Calculated properties

SiTe2 (space group P63/mmc, #194) | LDA+SOC | E_form: 0.19 eV/atom
CdHg3MgTe5 (space group R3m, #160) | MACE-MPA-0+D3(BJ) (machine-learned potential) | bulk modulus: 38 GPa
Cd3MgO (space group Pm-3m, #221) | MACE-MPA-0 (machine-learned potential) | E_form: -0.33 eV/atom
ordered W0.5Mo0.5Pd2 (space group P4/mmm, #123), shear strain of +3% between the [001] and [110] directions | DFT-PBEsol | average DOS within approximately ±0.2 eV of the Fermi level: 0.752 states/eV per atom | E_strained − E_unstrained: 5.059 meV atom⁻¹ | τ: 3.792 GPa
Cu3TaS3Te (space group R3m, #160) | DFT-PBEsol | E_form: -0.53 eV/atom
Pt3PdGe4 (space group Pm, #6) | DFT-PBEsol | E_form: -0.52 eV/atom
Cs2KVBr6 (space group Fm-3m, #225) | MACE-MPA-0 (machine-learned potential) | Voigt–Reuss–Hill shear modulus: 3.33 GPa | Young's modulus (Voigt–Reuss–Hill average): 9.19 GPa | C11: 28.44 GPa | C12: 5.23 GPa | C44: 0.92 GPa | Poisson's ratio from the Hill-averaged bulk and shear moduli: 0.382
ordered In0.4Ga0.6P (space group Cm, #8) | GFN1-xTB (tight binding) | cell volume per atom: 23.6 Å³ per atom
B2 NiMn, uniaxially strained by -2% along [001] | WC | average DOS within approximately ±0.2 eV of the Fermi level: 0.774 states/eV per atom | ⟨v_F⟩: 3.299 10⁵ m/s | spin polarization around the Fermi energy: -60.54 % | largest local spin magnetic moment μ_spin: 3.326 μ_B
V5Te4 (space group I4/m, #87), at a pressure of 3 GPa | DFT-r2SCAN (remark: doubtful) | cell volume per atom: 21.8 Å³ per atom
BiO2 (space group C2/c, #15), ε_biax = -1.5% in the (100) plane | DFT-HSE06 | lattice parameter a: 12.47 Å | b: 5.042 Å | c: 5.592 Å | crystal density: 9.483 g cm⁻³ | mean nearest-neighbor separation: 2.094 Å | min. Bi–1NN distance: 2.084 Å [lab value: BiO2 (C2/c): a = 12.367, b = 5.118, c = 5.567 Å (powder diffraction, on the paper's own axes)]
Ag3VSe4 (space group Imm2, #44) | MACE-MPA-0 (machine-learned potential) | cell volume per atom: 27.8 Å³ per atom
MoCo3 (space group I4/mmm), on the lattice of MoPt3 | DFT (LDA) | net magnetic moment μ: 0.64 μB per atom
Mo2VTe4 (space group P-1) | DFT-PBEsol | crystal density: 8.355 g cm⁻³ | mean nearest-neighbor separation: 2.677 Å | lattice parameter a: 6.900 Å | b: 7.345 Å | c: 7.492 Å | average nearest-neighbor distance at the 6-coordinate Mo site: 2.757 Å
Mg4SnSiO8 (space group P3m1, #156), uniaxially strained by -2% along [1-100] | DFT-r2SCAN | lattice parameter a: 5.941 Å | c: 5.024 Å | crystal density: 3.962 g cm⁻³ | mean nearest-neighbor separation: 1.853 Å | min. O–1NN distance: 1.645 Å | longest O bond length in the first coordination shell: 2.130 Å
Pb4SnS3Se2 (space group I4/mmm, #139), uniaxially strained by +1% along [110] | DFT-HSE06 | calculated direct gap E_g,dir: 0.517 eV | E_strained − E_unstrained: 1.001 meV atom⁻¹ | longitudinal stress in uniaxial tension (+) or compression (−): 1.204 GPa